LDA run on zinc-blende GaSb (F-43m) finished: shear modulus (Hill average) = 33.28 GPa, Young's modulus (Hill average) = 83.48 GPa, elastic constant C11 = 87.63 GPa, elastic constant C12 = 41.09 GPa, elastic constant C44 = 42.30 GPa, Poisson's ratio (Hill average) = 0.254 [expt.: shear modulus 35.4 GPa (zincblende, isotropic polycrystal average), Young's modulus 76 GPa (sphalerite), C11 88.5 GPa (ZnS type, single crystal, adiabatic), C12 40.3 GPa (at 298 K, from ultrasonic wave velocities), C44 44.8 GPa (302 K, ultrasonic pulse-echo), Poisson's ratio 0.248 (isotropic average of measured elastic constants)]